Simulation summary

Crystal	Symmetry	System	observed	Method	Remark	Result
Mg2Cd2SSe2Te	Amm2	-	-	TM	-	directionally averaged hole effective mass (harmonic mean) 0.391 m_0
RbTlCuAuI4	C2	+1% uniaxial strain along [100]	-	HSE06	doubtful: the k-points may have missed a band edge, or a crossing of bands	theoretical Eg 3.8 eV
chalcopyrite magnesium silicon arsenide	-	at 0.5 GPa	-	PBEsol	without LO-TO splitting	top zone-centre optical mode 393 1/cm
half-Heusler lanthanum platinum bismuthide	F-43m	-	-	r²SCAN	without LO-TO splitting	top zone-centre optical mode 132 1/cm
Ti3Si	Pmmn	-	-	LDA	-	density of states within about 0.2 eV of the Fermi energy 0.769 states/eV per atom
RuIn3	P4_2/mnm	+2.4% uniaxial strain along [110], other dimensions held	-	r²SCAN	-	mean nearest-neighbor separation 2.692 angstrom; minimum first-shell coordination distance d_min of In 2.658 angstrom; distance from indium to the furthest atom in its first coordination sphere 2.804 angstrom
barium metatantalate	P-31m	-1.5% biaxial strain in the (11-20) plane	BaTa2O6 (phase not stated): static permittivity = 22 (film)	r²SCAN	-	total (electronic + ionic) dielectric constant 15
NiRhF6	R-3	+2.4% biaxial strain in the (0001) plane	-	r²SCAN	without LO-TO splitting	top zone-centre optical mode 567 1/cm
Sc2InAlN4	R-3m	+0.75% biaxial strain in the (0001) plane	-	HSE06	-	theoretical Eg 2.5 eV
BeHgMnTe3	Imm2	-	-	GAM	not the ground state	atomic volume 32 Å^3/atom
TiTaNbC3	P-3m1	-	-	PET-OMat-S (machine-learned potential)	-	softest optical mode frequency at q = 0 (negative if unstable) 71.47 1/cm
Pt3Mg	Pm-3m	-	-	HSE06	without LO-TO splitting	top zone-centre optical mode 277 1/cm
Ba3In2As3P	C2	-	-	HISS	-	theoretical direct gap Eg,dir 1.777 eV
Rb2PdF3Cl	Amm2	-	-	optB88-vdW	-	atomic volume 22 Å^3/atom
CdHgC4N4S4	I-4	-	band gap = 3.27 eV	OFR2	-	theoretical Eg 2.5 eV
CaMg2P2O8	P-3	on the lattice of SrMg2P2O8	-	r²SCAN	-	total (electronic + ionic) dielectric constant 7
B6PAs3Sb2	P3m1	-	-	PBEsol	without LO-TO splitting	top zone-centre optical mode 752 1/cm
Li2CN2	R-3m	-	-	RS-DDH	-	theoretical Eg 6.6 eV
B20 manganese monosilicide	P2_13	-	saturation moment per atom = 0.2 μB (below Curie temperature)	r²SCAN	-	net magnetic moment μ 1.0 μ_B/atom
TiVI6	P-31m	-	-	HSE06+D3(BJ)	not the ground state	highest spin moment of any atom 2.506 μ_B
In5GaAs3PSb2	P1	+2.4% biaxial strain in the (010) plane, other dimensions held	-	HSE06	-	theoretical Eg 0.0 eV
titanium dioxide-II	-	-	TiO2 (phase not stated): thermal conductivity = 8.4 W/(m K) (298 K)	r²SCAN	-	softest optical mode frequency at q = 0 (negative if unstable) 147.6 1/cm; mean κ_lat (T = 300 K) 7.765 W/mK; average κL at room temperature (isotopically pure) 7.794 W/mK
Ca6SeSTe4	C2/m	on the lattice of Sr6SeSTe4	-	optB88-vdW	-	theoretical direct gap Eg,dir 1.972 eV
Cu2In	Cmcm	-	-	vdW-DF3-opt1	-	density of states within about 0.2 eV of the Fermi energy 0.277 states/eV per atom